DFT results

At the DFT-PBEsol level, Mn2Hg5 (P4/mbm) shows a mean atomic volume of 19.6 Å³ per atom. Measurements on it find a volume of 20.39 Å³/atom (diffraction).